Volume: theory against experiment

C5H9O2N (P21/c). Calculations give 7.61 Å³/atom with r2SCAN+rVV10. Measurements give 7.98 Å³/atom (120 K, diffraction).

imiterite (Ag2HgS2) (P21/c). Calculations give 20.79 Å³/atom with PET-MAD-S 1.6 (machine-learned potential), 20.21 Å³/atom with PET-MAD-S 1.6+D3(BJ) (machine-learned potential), 21.31 Å³/atom with PBE, 22.88 Å³/atom with vdW-DF, 19.81 Å³/atom with PET-OMAD-S (machine-learned potential), 21.06 Å³/atom with HSE06, 20.75 Å³/atom with r2SCAN and 19.69 Å³/atom with PBEsol. In the lab it is 20.34 Å³/atom (diffraction).

Ba(OCN)I (Pnma). Calculations give 23.85 Å³/atom with r2SCAN, 25.56 Å³/atom with MACE-MPA-0 (machine-learned potential), 23.19 Å³/atom with r2SCAN+rVV10, 22.87 Å³/atom with PBEsol and 24.13 Å³/atom with HSE06. In the lab it is 23.53 Å³/atom (298 K, diffraction).

(C6H10N2)Br2 (P-1). Calculations give 10.51 Å³/atom with r2SCAN+D3(BJ), 10.68 Å³/atom with rVV10, 10.6 Å³/atom with PET-MAD-S 1.6+D3(BJ) (machine-learned potential), 10.8 Å³/atom with HSE06+D3, 9.893 Å³/atom with LDA and 10.43 Å³/atom with r2SCAN+rVV10. Measurements give 10.66 Å³/atom (100 K, diffraction).

NaZnF3 (Pnma). Calculations give 11.56 Å³/atom with r2SCAN, 12.31 Å³/atom with SevenNet-0 (machine-learned potential), 11.04 Å³/atom with LDA, 11.38 Å³/atom with r2SCAN+rVV10, 12.24 Å³/atom with PBE, 11.74 Å³/atom with PBEsol, 11.87 Å³/atom with HSE06 and 11.48 Å³/atom with HSE06+D3. Experiment gives 11.72 Å³/atom (293 K, diffraction).

C11H7NO2 (P-1). Calculations give 9.74 Å³/atom with r2SCAN+rVV10. In the lab it is 10.18 Å³/atom (123 K, diffraction).

orthorhombic YbCoO3. Calculations give 9.869 Å³/atom with r2SCAN, 9.927 Å³/atom with MACE-MPA-0+D3(BJ) (machine-learned potential), 9.716 Å³/atom with PBEsol and 10.1 Å³/atom with r2SCAN+U. Experiment gives 10.06 Å³/atom (diffraction).

CsCN5 (P21/c). Calculations give 16.42 Å³/atom with r2SCAN. Measurements give 16.35 Å³/atom (293 K, diffraction).

Hf3Cu8 (Pnma). Calculations give 14.04 Å³/atom with r2SCAN. In the lab it is 14.31 Å³/atom (diffraction).

Cu4Mo5O17 (P-1). Calculations give 12.01 Å³/atom with r2SCAN, 12.22 Å³/atom with r2SCAN+U, 11.97 Å³/atom with r2SCAN+U+rVV10, 11.88 Å³/atom with HSEsol and 12.44 Å³/atom with HSE06. Experiment gives 12.15 Å³/atom (diffraction).

M'-type LuTaO4. Calculations give 11.8 Å³/atom with PET-OMat-S+D3(BJ) (machine-learned potential), 11.62 Å³/atom with HSEsol, 11.89 Å³/atom with r2SCAN+U, 11.34 Å³/atom with LDA, 11.84 Å³/atom with r2SCANh, 12.25 Å³/atom with PBE, 11.95 Å³/atom with r2SCAN and 11.8 Å³/atom with PBEsol. Measurements give 11.92 Å³/atom (diffraction).

TbBS3 (Pna21). Calculations give 19.28 Å³/atom with r2SCAN and 19.51 Å³/atom with PBE. Measurements give 19.09 Å³/atom (298 K, diffraction).

SrO2 (I4/mmm). Calculations give 13.95 Å³/atom with PBE0, 14.43 Å³/atom with PBE, 15.38 Å³/atom with RPBE, 13.08 Å³/atom with LDA, 15.06 Å³/atom with vdW-DF2, 13.98 Å³/atom with revTPSS, 13.92 Å³/atom with r2SCAN and 13.63 Å³/atom with PBEsol. Experiment gives 13.76 Å³/atom (diffraction).

C30H36S4 (P-1). Calculations give 9.2 Å³/atom with r2SCAN+rVV10. In the lab it is 9.75 Å³/atom (293 K, diffraction).

CsH5P2O6 (C2/c). Calculations give 13.38 Å³/atom with r2SCAN. Experiment gives 13.17 Å³/atom (150 K, diffraction).

Hg4OF6 (P63mc). Calculations give 14.35 Å³/atom with r2SCAN. Measurements give 14.19 Å³/atom (diffraction).